Computed values

At the r2SCAN level, a (201) slab of orthorhombic HfCoGe (Pnma) shows a surface energy γ of 2.16 J m⁻².
According to r2SCAN, monoclinic V₄CoNi₃Cu₄ (Pm) has an E_form of -0.08 eV per atom.
At the DD-RSH-CAM with spin-orbit coupling level, rhombohedral La₂AlRhO₆ (R3̄) shows a calculated electronic band gap of 4.70 eV.
At the rev-vdW-DF2 level, rhombohedral Rb₂Y₂S₃ (R3̄m) shows a volume per atom of 29.9 Å³/atom.
At the r2SCAN+rVV10 level, a (101̄1) slab of trigonal NaGe₁₀MoTe₈Se₄ (P3m1) shows a surface energy γ of 0.42 J m⁻².
At the r2SCAN+rVV10 level, a (131) slab of orthorhombic AcBiO₂Te (Cmcm) shows a surface energy γ of 0.77 J m⁻².
At the r2SCAN level, CrNb4V2SiO20 (P2) shows an E_form of -2.63 eV per atom.
At the HSE06 level, monoclinic LiMg₁₄InSeS₁₅ (P2/m) shows a calculated electronic band gap of 2.76 eV.
Experiment gives CaTe (Fm-3m) a volume of 31.93 Å³/atom (diffraction) and a formation enthalpy of -65 kcal/mol (NaCl type, 298 K). According to RPBE, rock-salt calcium telluride (compare: elements) has a GGA-RPBE atomic volume of 34.10 Å³/atom and a ΔE_f (RPBE) of -1.624 eV per atom.
According to r2SCAN, La5Zn3P3O5Br2 (P4/nmm) has a bulk modulus of 45 GPa.
At the an optimally tuned hybrid (PBE-based, with a spin-orbit correction) level, trigonal GaAlN₂ (P3m1) shows a calculated energy difference ΔE_g between the smallest direct and fundamental band gaps using the optimally tuned (OT) hybrid of 0.00 eV.
According to PBEsol, trigonal Zr₈Ti₄In₄C₆Bi₃As (P3̄m1) has a density of 7.59 g/cm^3, an energy above the convex hull of competing phases of 81 meV/atom and a DOS at E_F of 0.38 per eV per atom.
At the HSE06 level, triclinic Ba₈Ti₄O₁₅(O₂) (P1) shows a calculated minimum direct band gap of 5.82 eV and a calculated band-gap energy (incl. SOC) of 5.76 eV.
At the r2SCAN+rVV10 level, orthorhombic Pb₂MgSe₃ (Pnma) shows a density of 6.74 g/cm^3, an energy above the convex hull of competing phases of 95 meV/atom and a cohesive energy per atom of 3.53 eV per atom.
At the r2SCAN level, OsPt3 (R-3m) shows a density of 21.54 g/cm^3, a cohesive energy per atom of 6.23 eV per atom and a DOS at E_F of 1.139 per eV per atom.
At the r2SCAN+rVV10 level, orthorhombic BiZn₃O₃F₅ (Pmn2₁) shows a magnetic moment of 0.00 μB per atom.
According to r2SCAN+rVV10, Ca5Cu2Ga2As4S2 (R3m) has a bulk modulus of 67 GPa.
According to r2SCAN+rVV10, rhombohedral CaY₇Si₈Te₂₄ (R3) has a magnetic moment of 0.00 μB per atom.
Experiment gives InS (Pnnm) a formation enthalpy of -138.1 kJ/mol (298.15 K). At the PBEsol level, orthorhombic indium monosulfide shows an E_form of -0.53 eV per atom.
At the r2SCAN level, Sc2Zr3C4Cl2 (P-3m1) shows a magnetic moment of 0.00 μB per atom.
At the HSE06 level, NbV2S4 (P21/m) shows a calculated electronic band gap of 0.00 eV.
At the r2SCAN level, tetragonal TaRu₂Al₂ (I4/mmm) shows an E_form of -0.63 eV per atom.
According to r2SCAN+rVV10, MgBe3Se4 (Pm) has an E_form of -1.00 eV per atom.
At the r2SCAN level, a (111̄) slab of monoclinic Mg₄W₃TeO₁₆ (P2) shows a surface energy γ of 1.02 J m⁻².
At the PBEsol level, orthorhombic Sr₃Rh₄ (Immm) shows a density of 6.45 g/cm^3, an energy above the convex hull of competing phases of 146 meV/atom and a DOS at E_F of 0.96 per eV per atom.
At the r2SCAN level, trigonal Li₂Al₂Ta₂O₉ (P3̄c1) shows a magnetic moment of 0.00 μB per atom.
According to r2SCAN+rVV10, orthorhombic BaLu₂Sn₂Se (Pmmn) has a magnetic moment of 0.00 μB per atom.
According to r2SCAN+U, Ba15BiCu8W8O48 (P1) has a volume per atom of 13.6 Å³/atom.
According to PBE0, monoclinic Ba₈Sr₇Y₉Al₈O₃₉N (Pm) has a calculated electronic band gap of 4.77 eV.
According to r2SCAN, monoclinic La₂CdAs₄ (Pm) has a calculated electronic band gap of 0.00 eV.
According to HSE06, triclinic Bi₁₆CuZr₁₅O₅₆ (P1) has a calculated electronic band gap of 0.70 eV.
According to r2SCAN, orthorhombic KTi₂O₄ (Pmmn) has a bulk modulus of 83 GPa.